Simulation summary

Pb4SnTe5 (space group Immm) / DFT-PBEsol / Voigt–Reuss–Hill shear modulus 27.98 GPa / isotropic Young's modulus in the Voigt–Reuss–Hill (VRH) scheme 69.59 GPa / Poisson's ratio from the Hill-averaged bulk and shear moduli 0.243 / polycrystalline longitudinal sound velocity 3.214 km/s / isotropic aggregate V_S 1.872 km/s
HfVSi2O7 (space group C2) / TM (remark: doubtful: it includes the strain energy of another functional's geometry) / formation enthalpy -2.86 eV/atom
VO (space group P4/nmm), +0.75% shear strain between [100] and [001] / DFT-PBEsol / mean nearest-neighbour distance 2.036 Å / minimum first-shell distance around O 2.036 Å / longest O bond length in the first coordination shell 2.118 Å
PdNi2Ga (space group P4/mmm), under biaxial strain of -0.8% in the (110) plane / PBEsol+DMFT / computed bandgap 0.00 eV
Y3Au2Ga (space group P4/mmm) / r2SCAN+D3(BJ) / volume 22.6 Å³ per atom
BaAg2GeSSe3 (space group P1), -1% uniaxial deformation along [100] / DFT-r2SCAN / volume 26.2 Å³ per atom
NaKAuAs (space group Ama2) / HSEsol+SOC / isotropic aggregate V_S 1.163 km/s / Debye temperature derived from elastic moduli 132.5 K
CrLi8 (space group I4/mmm) / AM05 / magnetization M 0.56 μB/atom
Ta3Nb4 (space group I4/mmm), under biaxial strain of +0.75% in the (110) plane / HSEsol / volume 17.6 Å³ per atom
In3AuSb4 (space group I-42m) / DFT-PBEsol / electronic density of states near the Fermi level (within about 0.2 eV) 0.505 states/eV per atom
Mg5ZnO6 (space group R32), under biaxial strain of -1% in the (0001) plane / DFT-HSE06 / computed min. direct gap 4.576 eV
LuMo5 (space group P4/mmm) / DFT-PBEsol / computed bandgap 0.00 eV
Cd5Sn3Se8 (space group R-3m) / optPBE-vdW / electronic density of states near the Fermi level (within about 0.4 eV) 0.159 states/eV per atom
Mg2Si (space group Fm-3m) / DFT-r2SCAN (remark: without LO-TO splitting) / highest phonon wavenumber at q = 0 (without LO–TO splitting) 285 cm^-1 [expt.: highest zone-centre phonon = 267 cm⁻¹ (at 300 K)]
Sr2TeH2 (space group I4/mmm), cell parameters taken from Ca2TeH2 / r2SCAN-L / computed min. direct gap 2.003 eV
NbRuIrCo (space group Pmmm), under an applied pressure of 6 GPa / DFT-PBEsol / volume 13.3 Å³ per atom
chalcopyrite-type CuPN2 / DFT-r2SCAN / softest optical mode frequency at q = 0 (negative if unstable) 121.0 cm^-1 / lattice contribution to the c-axis thermal conductivity at room temperature 18.68 W/(m·K)
SrMg2Au (space group Cmcm) / vdW-DF3-opt2 / formation enthalpy -0.51 eV/atom
NiAs-type MgTe (space group P6_3/mmc) / DFT-HSE06 / computed bandgap 1.46 eV [expt.: MgTe (phase not stated): band gap = 3.5 eV (approximate value)]
CsMg2Cd2P3 (space group R-3m) / r2SCAN+rVV10 / electron effective mass 0.33 m_0
Fe6InPb5 (space group Imm2) / DFT-PBEsol / volume 18.7 Å³ per atom
Ca2YSe3 (space group C2/m) / DFT-HSE06 / electronic density of states near the Fermi level (within about 0.4 eV) 0.271 states/eV per atom
GeSb2S2Te2 (space group R3m) / rVV10 / compression modulus 37 GPa
Cu3PSe4 (space group P-43m), under biaxial strain of -0.5% in the (001) plane / DFT (LDA) / electronic density of states near the Fermi level (within about 0.2 eV) 0.368 states/eV per atom